We ran HSEsol on SnRuSr$_{2}$O$_{6}$ (space group I4/m) (under an applied pressure of 5 GPa) and found that its largest on-site spin moment is 1.178 Bohr magnetons.
When Ni3Pd (space group Fm-3m) (at 4 GPa) is calculated with DFT (PBEsol), the mean density of states in a window of roughly ±0.2 eV centred on E$_{F}$ is 1.620 states/eV per atom, the spin polarization near E$_{F}$ is -65.69 % and the largest on-site spin moment is 0.685 Bohr magnetons.
When WHfO$_{5}$ (space group Pmma) is calculated with DFT (r2SCAN), the average volume per atom is 12.5 Å³/atom.
We ran DFT (PBE) on CdHgSe2 (space group R3m) (on the lattice of CdHgS2) and found that its calculated E$_{gap}$ is 0.00 eV.
When LiFe6Ge4 (space group R-3m) (+1.5% biaxial strain in the (0001) plane, other dimensions held) is calculated with DFT (PBEsol), the ⟨d$_{NN}$⟩ is 2.444 Å, the minimum first-shell distance around Li is 2.434 Å and the maximum distance from Li to its first-shell neighbors is 2.434 Å.
When Al$_{2}$CoRh (space group P4/mmm) is calculated with SCAN, the mean density of states in a window of roughly ±0.2 eV centred on E$_{F}$ is 0.331 states/eV per atom and the Fermi velocity averaged over the Fermi surface is 3.763 10⁵ m/s.
We ran rSCAN on Zn$_{5}$HgS$_{6}$ (space group Pm) (remark: doubtful: it includes the strain energy of another functional's geometry) and found that its ΔH$_{f}$ is -0.84 eV per atom.
We ran DFT (LDA) on galena (lead sulfide) (space group Fm$\bar{3}$m) (biaxial ε$_{∥}$ = -0.5%, (001) plane) and found that its lowest q = 0 optical phonon frequency ν$_{opt}$ (minus sign if imaginary) is 57.84 cm⁻¹.
We ran DFT (PBEsol) on RhAg2Cu2Al5 (space group Cm) and found that its calculated E$_{gap}$ is 0.00 eV.
We ran SCAN on SnTiS$_{2}$Se$_{2}$ (space group Pm) and found that its mean density of states in a window of roughly ±0.2 eV centred on E$_{F}$ is 0.193 states/eV per atom.
When Ga$_{2}$NiLa (space group Cmmm) (under an applied pressure of 6 GPa) is calculated with DFT (r2SCAN), the average volume per atom is 18.6 Å³/atom.
We ran HSE06@PBE on CdPbRb$_{2}$Cl$_{6}$ (space group P4/mmm) (under an applied pressure of 4.5 GPa) and found that its calculated minimum vertical band gap is 2.374 eV.
We ran PET-OMat-S (machine-learned potential) on Al$_{2}$V$_{8}$C$_{3}$N$_{3}$ (space group P3m1) and found that its compression modulus is 211 GPa.
When Ge$_{3}$SiO$_{8}$ (space group C2) (biaxial ε$_{∥}$ = -1%, (001) plane) is calculated with DFT (PBEsol), the electron effective mass is 0.50 m₀.
When Sn$_{3}$Se$_{2}$Te (space group P$\bar{3}$m1) (biaxial ε$_{∥}$ = +1.5%, (0001) plane) is calculated with DFT (PBEsol), the strain energy is 2.534 meV/atom and the mean in-plane stress σ$_{∥}$ (positive = tensile) is 1.049 GPa.
We ran DFT (LDA) on Ca$_{2}$AsCl (space group P3m1) and found that its mean clamped-ion dielectric constant is 5.261.
When Nb$_{3}$Zr$_{2}$C$_{2}$N$_{3}$ (space group I4mm) (biaxial ε$_{∥}$ = -3%, (100) plane) is calculated with DFT (r2SCAN), the mean density of states in a window of roughly ±0.2 eV centred on E$_{F}$ is 0.372 states/eV per atom, the strain energy is 35.55 meV/atom and the mean in-plane stress σ$_{∥}$ (positive = tensile) is -16.80 GPa.
When GdCo2Ni2B (space group Cmm2) is calculated with PBE+U, the total magnetic moment per atom is 0.94 μB/atom.
As measured, ZnNi (P4/mmm) has a volume of 12.19 Å³/atom (diffraction). We ran DFT (PBE) on tetragonal ZnNi and found that its average volume per atom is 12.1 Å³/atom.
We ran rSCAN on TaBiPb$_{2}$O$_{6}$ (space group Amm2) ([001], [100] shear strain component = +3.38%) and found that its orientationally averaged effective hole mass (harmonic average) is 0.651 m₀, its strain energy is -0.296 meV/atom and its shear stress τ is -0.069 GPa.
We ran optB88-vdW on PtSnSe$_{4}$ (space group P$\bar{3}$m1) and found that its mean density of states in a window of roughly ±0.2 eV centred on E$_{F}$ is 0.148 states/eV per atom.
When SnHfSr$_{2}$O$_{6}$ (space group I4/m) (biaxial ε$_{∥}$ = -1%, (001) plane) is calculated with DFT (PBEsol), the (001) out-of-plane strain is 0.619 %.
When Tl3Y (Pm-3m) is measured, a = 4.685 Å (diffraction). When AuCu3-type Tl$_{3}$Y is calculated with DFT (PBEsol), the density is 11.39 g cm⁻³, the ⟨d$_{NN}$⟩ is 3.308 Å, the a is 4.678 Å and the average Tl-site bond length (12 nearest neighbors) is 3.308 Å.
We ran DFT (PBEsol) on Ga$_{2}$SbBi (space group R3m) and found that its density is 6.487 g cm⁻³, its ⟨d$_{NN}$⟩ is 2.672 Å, its a is 4.396 Å, its c lattice constant is 21.57 Å and its average Ga-site bond length (4 nearest neighbors) is 2.694 Å.
When ZrTiO4 (space group Pc) is calculated with SCAN (remark: doubtful), the electron effective mass is 1.84 m₀.
When Ti$_{4}$TaC$_{5}$ (space group R$\bar{3}$m) is calculated with r2SCAN+rVV10, the mean density of states in a window of roughly ±0.2 eV centred on E$_{F}$ is 0.203 states/eV per atom.
When Fe$_{3}$Mo$_{3}$ZrGe$_{6}$ (space group Cmm2) is calculated with PET-OMat-S (machine-learned potential) (remark: not the ground state; without LO-TO splitting), the highest-frequency Γ mode without LO–TO splitting is 314 cm⁻¹.
We ran PBE0@PBE on GeSi3O8 (space group Pmmm) (-0.5% uniaxial strain along [001]) and found that its calculated E$_{gap}$ is 6.79 eV.
When AlNbO4 (space group Pnc2) (-2.25% biaxial strain in the (100) plane) is calculated with DFT (PBEsol), the average volume per atom is 9.8 Å³/atom.
When LuLaSn6 (space group P4/mmm) is calculated with SevenNet-0 (machine-learned potential), the lowest q = 0 optical phonon frequency ν$_{opt}$ (minus sign if imaginary) is 12.39 cm⁻¹.
When GeSc$_{2}$Te$_{4}$ (space group I$\bar{4}$m2) is calculated with RPBE, the calculated E$_{gap}$ is 0.26 eV.
We ran PBE+D3(BJ) on Bi$_{2}$S$_{3}$ (bismuth sulfide) (space group R$\bar{3}$m) and found that its C$_{33}$ is 41.25 GPa, its C$_{44}$ is 24.00 GPa and its ν (Hill average) is 0.238.